Simulation summary

MACE-MPA-0 (machine-learned potential) run on intermetallic TiMo7 [C2/m, #12] finished: mean atomic volume = 15.8 Å^3/atom
GGA-PBEsol run on Sn2GeSi [P-4m2] finished: K0 = 57 GPa
GGA-PBE run on gallium sulfide (GaS), freestanding sheet, +0.8% uniaxial strain in its plane, at right angles to a shortest lattice vector finished: VBM depth below vacuum = 6.20 eV
LDA run on Ge2InGaTe5 [P3m1, #156] finished: mean atomic volume = 26.9 Å^3/atom
LAK run on SnSiGe2 [R3m], +3% biaxial strain in the (0001) plane finished: electronic DOS in a window of about ±0.2 eV centered on the Fermi energy = 0.033 states/eV per atom
GGA-PBE run on gold indium arsenide (Au2InAs) [Pmn2_1, #31], on the lattice of Pt2InAs finished: calculated band gap Eg = 0.00 eV
GGA-PBEsol run on NaMgHBr2 [Pmmm, #47] (remark: without LO-TO splitting) finished: highest Γ-point phonon frequency = 1516 1/cm
MACE-MPA-0 (machine-learned potential) run on titanium tin sulfide (TiSnS4) [Imma, #74] finished: K0 = 46 GPa
PET-MAD-S 1.6 (machine-learned potential) run on VTaCSi [R3m, #160], -2% uniaxial strain along [0001] finished: mean atomic volume = 12.6 Å^3/atom
r²SCAN run on CrSi2 [I4/mmm] finished: G_VRH = 191.1 GPa, VRH Young's modulus = 443.4 GPa, total energy with respect to the P6222 structure = -20.06 meV atom⁻¹, Hill-averaged Poisson ratio = 0.160, polycrystalline P-wave velocity = 9.570 km/s, shear sound speed (polycrystalline) = 6.088 km/s [lab value: CrSi2 (P6222): shear modulus 153.3 GPa (single crystal), Young's modulus 354.6 GPa, Poisson's ratio 0.18]
PET-OMat-S (machine-learned potential) run on Co2Al13Pb [Amm2] (remark: without LO-TO splitting) finished: highest Γ-point phonon frequency = 359 1/cm
GGA-PBE run on LaLuSc2O6 [P-3m1], +0.5% biaxial strain in the (0001) plane finished: hole eff. mass (directional harmonic avg.) = 1.924 m_0, strain energy = 0.414 meV atom⁻¹, direction-averaged in-plane stress σip (positive for tension) = 1.116 GPa
revPBE run on intermetallic Hf2Au [I4/mmm, #139], +4.5% biaxial strain in the (001) plane finished: electronic DOS in a window of about ±0.2 eV centered on the Fermi energy = 0.607 states/eV per atom, mean Fermi speed = 3.507 10⁵ m/s, strain energy = 37.90 meV atom⁻¹, direction-averaged in-plane stress σip (positive for tension) = 6.015 GPa
HSE06@PBE run on GaNO4 [P3_221, #154], on the lattice of AlNO4 finished: calculated band gap Eg = 5.77 eV
PET-OMat-S (machine-learned potential) run on NbAl3 [Cmmm] finished: lowest zone-centre optic mode frequency (negative when imaginary) = 117.1 1/cm
PET-OMAD-S+D3(BJ) (machine-learned potential) run on MoSSe [P-6m2, #187], P-6m2 order with 30% unlike pairs finished: mean atomic volume = 17.4 Å^3/atom
PET-OMat-S (machine-learned potential) run on ScAlN2 [P4/mmm], +2% uniaxial strain along [100], other dimensions held finished: strain energy = 5.468 meV atom⁻¹, uniaxial stress σ (positive in tension) = 8.543 GPa
GGA-PBEsol run on intermetallic Ag3Cu3Sn2 [Pmm2, #25] finished: electronic DOS in a window of about ±0.2 eV centered on the Fermi energy = 0.272 states/eV per atom
PBE+D3(BJ) run on PbGePAs [R3m, #160], at 4 GPa finished: length of lattice vector a = 3.799 Å, cell length c = 24.70 Å, volumetric mass density = 6.222 g/cm3, average nearest-neighbor distance = 2.403 Å, distance from arsenic to the closest atom in its first coordination shell = 2.460 Å, maximum first-shell As–neighbour separation r_max = 2.460 Å
GLLB-SC run on wurtzite AlSb [P6_3mc, #186], +1% biaxial strain in the (11-20) plane, other dimensions held finished: hole eff. mass (directional harmonic avg.) = 0.256 m_0 [lab value: unstrained AlSb (F-43m): hole mass 0.4 m_e]
r²SCAN run on intermetallic Fe3Pt2 [P4/mmm, #123], no spin finished: electronic DOS in a window of about ±0.4 eV centered on the Fermi energy = 1.733 states/eV per atom
GGA-PBEsol run on ZnGeN2 [R3m, #160], at 10 GPa (remark: without LO-TO splitting) finished: highest Γ-point phonon frequency = 814 1/cm [lab value: ZnGeN2 (Pna21) at ambient pressure: highest zone-centre phonon 785.9 cm⁻¹ (single crystal, polarized micro-Raman)]
GGA-PBEsol run on Zr4CP4 [I4/mmm, #139] finished: mean atomic volume = 23.6 Å^3/atom
PW91 run on zirconium tin selenide (ZrSnSe4), freestanding sheet finished: electronic DOS in a window of about ±0.2 eV centered on the Fermi energy = 0.197 states/eV per atom